- (11-20)-oriented rhombohedral cesium trichlorogermanate surface (R3m, #160), 7.7 Å film: HSE06@PBE electron affinity χ 2.29 eV
- rutile SnO2 (P42/mnm), (001) surface, 6.5 Å film: HSEsol electron affinity χ 6.05 eV [experiment: SnO2 (rutile, P42/mnm): electron affinity 4.5 eV (approximate, from conduction band minimum versus vacuum)]
- orthorhombic GeS (Pnma), sheet, 2 layers: rev-vdW-DF2 cleaving energy 0.50 J m-2
- TaMoN2 (tantalum molybdenum nitride) (P-3m1, #164), (10-10) surface plane, 10.0 Å film: PBE electron work function 4.19 eV
- post-perovskite calcium iridate: LDA (remark: doubtful) spin polarization ratio near the Fermi energy -0.25 %, maximum spin magnetic moment on a single atom 0.010 Bohr magnetons
- stishovite (SiO2) (P42/mnm), (001) surface, 9.4 Å film: r2SCAN electron affinity χ 3.70 eV [experiment: SiO2 (amorphous): electron affinity 0.9 eV (300 K, approximate)]
- RbAgHfTe3 (rubidium silver hafnium telluride) (P21/m, #11), (010) surface plane, 4.2 Å film: PW91 ionization potential 5.06 eV
- GaAuPAs (R3m, #160): PET-OMAD-S (machine-learned potential) formation energy from the elements -0.04 eV atom⁻¹
- TiNiGe (titanium nickel germanide) (Pnma, #62), (001) surface plane, 7.1 Å film: SevenNet-l3i5 (machine-learned potential) surface energy 1.86 J m-2
- tetragonal rutile vanadium(IV) oxide: SevenNet-0 (machine-learned potential) (remark: doubtful: it relaxed to a cell whose proportions differ from the given one's by over 8%) volume 10.3 Å³ per atom [experiment: volume 9.77 Å³/atom (diffraction)]
- (11-20)-oriented Be2CaCS surface (P3m1, #156), 3.4 Å film: WC ionization potential 2.75 eV
- silver chromium diselenide (R3m, #160), neutral antisite Ag on the Cr sublattice (Ag_Cr), under +1% of biaxial strain in the (0001) plane, 28-atom cell: PBE mean outward relaxation of the nearest neighbours around the defect 0.171 Å, greatest distance moved by any host atom 0.800 Å
- Pt2ZnAg intermetallic (P4/mmm, #123): PBEsol lattice parameter along the a axis 3.946 Å, unit-cell edge length c 3.836 Å
- (100)-oriented yttrium orthoniobate surface (P21, #4), 10.2 Å film: PBE (remark: doubtful: it includes the strain energy of another functional's geometry) surface energy 0.91 J m-2
- CoFeMo2Cr2B4 (P2/m, #10): PBEsol calculated VBM–CBM gap 0.00 eV
- HfZrTi2S8 (hafnium zirconium titanium sulfide) (P3m1, #156), neutral antisite Zr on the Ti sublattice (Zr_Ti) (site 2 of 2), 36-atom cell, from the pure elements: MACE-MPA-0+D3(BJ) (machine-learned potential) formation enthalpy -0.80 eV